First-principles data

At the LDA level, AlTe (R-3m) (started as R-3m) (remark: doubtful: it includes the strain energy of another functional's geometry) shows an energy relative to the R3m structure of 3.42 meV/atom.
According to HISS, ScRhFeCd (F4̄3m) has a volume of 16.7 Å³/atom.
According to SevenNet-l3i5 (machine-learned potential), Al₂PNbO₈ (Cmmm) has a lowest optical phonon at the zone centre (negative if imaginary) of -76.21 cm⁻¹.
At the HISS level, RbSnInBr2Cl4 (C2) shows a computed band gap of 3.95 eV.
According to HSE06, Cd3ZnSTe3 (Amm2) has a computed band gap of 0.86 eV.
According to HSE06, Cs₃Au₂I (Immm) has a formation energy of -0.75 eV/atom.
According to r2SCAN, CaMgSe₂ (R3̄m) has a volume of 23.2 Å³/atom.
According to r2SCAN, K₂GeCl₆ (I4/m) has a volume of 26.1 Å³/atom.
According to LDA, B27 TiSi ((001) in-plane biaxial strain of +0.5%) has a density of states within about 0.2 eV of the Fermi level of 0.315 states/eV per atom.
At the SevenNet-0 (machine-learned potential) level, Hf2CSe (P63/mmc) shows a volume of 16.0 Å³/atom.
According to M08-SO, delafossite AgInO2 (R-3m) (-1.6% biaxial strain in the (11-20) plane) has a computed band gap of 4.53 eV. When unstrained AgInO2 (R-3m) is measured, the band gap is 2.0 eV.
At the rev-vdW-DF2 level, rhombohedral InSe ((0001) in-plane biaxial strain of -1%) shows a volume of 29.5 Å³/atom.
According to PBEsol, ZnPdCu₂ (P4/mmm) has a volume of 12.6 Å³/atom.
According to rVV10, Y₂H₂SeS₃ (Pm) (ε = +1.5% along [010], all other strain components zero) has a lowest optical phonon at the zone centre (negative if imaginary) of 61.29 cm⁻¹.
At the Stillinger-Weber (force field) level, Cd₃Hg₃Se₅Te (P3m1) shows an elastic constant C44 of 20.54 GPa, a Poisson's ratio (Hill average) of 0.305, a longitudinal speed of sound in a polycrystal of 3.365 km/s, a transverse speed of sound in a polycrystal of 1.783 km/s and an elastic Debye temperature of 193.6 K.
According to MACE-MPA-0 (machine-learned potential), Cs₂PbSeSO₈ (R3m) has a highest zone-centre vibration of the computed cell of 1062 cm⁻¹.
According to HSE06+D3(BJ), Nb3Te2 (I4/mmm) has a bulk modulus of 99 GPa.
At the HSE06 level, Na2YAgIBr5 (P1) (remark: doubtful: the cell and its end members may not have kept one structure) shows an energy of mixing from Na2YAgI6 and Na2YAgBr6 in the R3 structure of -4.040 meV/atom.
At the PET-OMAD-S (machine-learned potential) level, TlGaS₂ (I4/mcm) shows a lowest optical phonon at the zone centre (negative if imaginary) of -52.01 cm⁻¹.
At the r2SCAN level, RuNi7 (Fm-3m) shows a formation energy of 0.06 eV/atom.
At the LDA level, ordered Mg₀.₂₅Hg₀.₇₅Se₀.₂₅Te₀.₇₅ (R3m) ((0001) in-plane biaxial strain of +1.6%) shows an energy relative to the unstrained cell of 4.080 meV/atom and a mean in-plane stress, positive in tension of 1.244 GPa.
According to r2SCAN, ceria (CeO2) (Fm-3m) (-1.5% biaxial strain in the (110) plane) (remark: without LO-TO splitting) has a highest zone-center phonon of 462 cm-1. Experiment gives unstrained CeO2 (fluorite, Fm-3m) a highest zone-centre phonon of 465 cm⁻¹.
At the r2SCAN level, EuMoCoP₂ (I4̄m2) (remark: doubtful: it relaxed to a cell whose proportions differ from the given one's by over 8%) shows a bulk modulus of 78 GPa.
At the r2SCAN+D3(BJ) level, FrAgCu₂Se₂ (C2/m) ((010) in-plane biaxial strain of -2%) shows a lowest optical phonon at the zone centre (negative if imaginary) of 45.63 cm⁻¹, a mean electronic relative permittivity of 5.126 and a long-wavelength refractive index (mean over directions) of 2.264.
According to LDA, AlB2-type HfB₂ has a volume of 9.5 Å³/atom. Experiment gives it a volume of 9.90 Å³/atom (diffraction).
According to r2SCAN, SrMgAlNbO₆ (F4̄3m) has a volume of 11.3 Å³/atom.
At the B3LYP level, TlNaCdO₂ (C2/m) shows a computed smallest direct gap of 2.436 eV.
At the r2SCAN level, In5AlN3P3 (P3m1) shows a formation energy of -0.20 eV/atom.
At the HSE06 level, BeHF (I2₁2₁2₁) ((100) in-plane biaxial strain of -3%) shows a computed smallest direct gap of 8.151 eV.
At the HSE12s level, rutile RuO₂ (uniaxial strain ∥ [100]: +0.5%) shows a volume of 10.1 Å³/atom. Experimentally, unstrained RuO2 (P42/mnm) has a volume of 10.46 Å³/atom (diffraction).
At the PET-OMat-S (machine-learned potential) level, Au3TeSe3Br (R3m) shows a volume of 30.4 Å³/atom.
According to r2SCAN, antifluorite Mg₂Si ((001) in-plane biaxial strain of -1%) has an energy relative to the unstrained cell of 1.944 meV/atom and a mean in-plane stress, positive in tension of -1.497 GPa.